First-principles data

Q: What does r²SCAN+rVV10 give for LuTeI [Cmcm]?
A: The volume is 38.6 Å³ per atom.

Task: estimate the r2SCAN meta-GGA result for Pd2OCl2 [I41/amd].
Answer: volume 20.0 Å³ per atom

In the lab, Rh5La2B4 (Fmmm) shows a volume of 14.17 Å³/atom (diffraction).
Q: What does r2SCAN meta-GGA give for Rh$_{5}$La$_{2}$B$_{4}$ [Fmmm]?
A: The volume is 14.3 Å³ per atom.

Task: estimate the r²SCAN+U+rVV10 result for VCrCs$_{2}$Br$_{6}$ [I4/mmm].
Answer: volume 30.5 Å³ per atom

Q: What does DFT (PBEsol) give for Tc$_{3}$ReY$_{2}$ [P6$_{3}$/mmc]?
A: The volume is 17.9 Å³ per atom.

Q: What does r2SCAN meta-GGA give for NiLaNH [Pmmm]?
A: The volume is 12.6 Å³ per atom.

Task: estimate the r2SCAN meta-GGA result for LiHg2Zn [Cmcm].
Answer: volume 18.3 Å³ per atom

Task: estimate the r2SCAN meta-GGA result for GaBeCo$_{4}$Si$_{2}$ [R-3m].
Answer: volume 10.2 Å³ per atom

Q: What does r²SCAN+rVV10 give for Ta$_{2}$HgLiO$_{6}$ [R-3]?
A: The volume is 14.5 Å³ per atom.

In experiments on BiHo (Fm-3m), the volume is 30.20 Å³/atom (diffraction).
Task: estimate the r2SCAN meta-GGA result for NaCl-type BiHo.
Answer: volume 30.9 Å³ per atom

Q: What does r2SCAN meta-GGA give for double perovskite ZrMgLa$_{2}$O$_{6}$?
A: The volume is 13.3 Å³ per atom.

Task: estimate the r²SCAN+rVV10 result for Na$_{2}$Si$_{2}$Se$_{5}$ [Cmcm].
Answer: volume 26.3 Å³ per atom

Task: estimate the DFT (PBEsol) result for PtSr$_{2}$ [R-3m].
Answer: volume 36.7 Å³ per atom

Q: What does r²SCAN+rVV10 give for NaMoO3 [Pm-3m]?
A: The volume is 11.5 Å³ per atom.

In the lab, ZrAs (P63/mmc) shows a volume of 20.16 Å³/atom (diffraction).
Q: What does r²SCAN+rVV10 give for TiP-type ZrAs [P6$_{3}$/mmc]?
A: The volume is 20.3 Å³ per atom.

Q: What does r²SCAN+rVV10 give for TlGeBrCl$_{2}$ [Cm]?
A: The volume is 31.0 Å³ per atom.